Simulation summary

- orthorhombic La3Ni3Ga in Cmcm: r2SCAN V/N 21.2 Å^3/atom
- CaAuGa in Pnma: r2SCAN V/N 21.2 Å^3/atom [measured: volume 21.31 Å³/atom (diffraction)]
- Ni2ZrGe in Pnma: r2SCAN V/N 14.3 Å^3/atom
- orthorhombic Mg5In3 in Fmmm: r2SCAN V/N 22.5 Å^3/atom
- rhombohedral CaC2S2O6F6 in R-3: r²SCAN+rVV10 V/N 14.5 Å^3/atom
- orthorhombic Hf2BN in Cmcm: r2SCAN V/N 12.3 Å^3/atom
- Sc4In2O9 in P-3c1: r2SCAN V/N 12.1 Å^3/atom
- wurtzite-derived Mg2PN3: r2SCAN V/N 10.8 Å^3/atom [measured: volume 10.87 Å³/atom (diffraction)]
- rhombohedral Ti5Zn2C3 in R-3m: r2SCAN V/N 13.0 Å^3/atom
- monoclinic Y6C3Se2 in C2/m: r2SCAN V/N 21.4 Å^3/atom
- tetragonal NiPd2 in I4/mmm: r2SCAN V/N 13.6 Å^3/atom
- VB in Pnma: r²SCAN+rVV10 V/N 9.0 Å^3/atom [measured: VB (Cmcm): volume 9.43 Å³/atom (diffraction)]
- cubic La3MgN in Pm-3m: r2SCAN V/N 27.8 Å^3/atom
- Cd5SeS4 in I-4: r2SCAN V/N 26.0 Å^3/atom
- orthorhombic Ba2Ga3Ge in Fmmm: r2SCAN V/N 28.3 Å^3/atom
- Fe12GaSi3 in R-3m: r2SCAN V/N 11.4 Å^3/atom
- orthorhombic CaHfO3 in Pnma: r2SCAN V/N 12.7 Å^3/atom
- BeZnGe2As4 in I-42m: r2SCAN V/N 21.1 Å^3/atom
- orthorhombic Mg4OSe3 in Pmn21: r2SCAN V/N 21.6 Å^3/atom
- orthorhombic CdGa2O4 in Pnma: r2SCAN V/N 10.2 Å^3/atom
- orthorhombic FeSi2: r2SCAN V/N 12.2 Å^3/atom [measured: volume 12.54 Å³/atom (diffraction)]
- cubic double perovskite Ba2ScTaO6: r2SCAN V/N 14.0 Å^3/atom
- zinc-blende GaN: r²SCAN+rVV10 V/N 11.3 Å^3/atom [measured: GaN (P63mc): volume 11.52 Å³/atom (diffraction)]
- orthorhombic ZrFe6Ga6 in Immm: r2SCAN V/N 13.9 Å^3/atom
- AlSiCN in P3m1: r2SCAN V/N 10.4 Å^3/atom
- orthorhombic SrAuIn4 in Cmcm: r2SCAN V/N 25.6 Å^3/atom
- orthorhombic Ti2WSi6 in C222: PBEsol V/N 13.6 Å^3/atom
- orthorhombic Sr2PdO3 in Immm: r2SCAN V/N 15.1 Å^3/atom [measured: volume 15.10 Å³/atom (diffraction)]
- MgWRh2 in I4/mmm: r2SCAN V/N 14.7 Å^3/atom
- tetragonal Ti4Pd in I4/mmm: r2SCAN V/N 16.5 Å^3/atom
- B2 FeCo in Pm-3m: r2SCAN V/N 11.4 Å^3/atom [measured: volume 11.66 Å³/atom (diffraction)]
- AuNpN in P4/nmm: r2SCAN V/N 18.1 Å^3/atom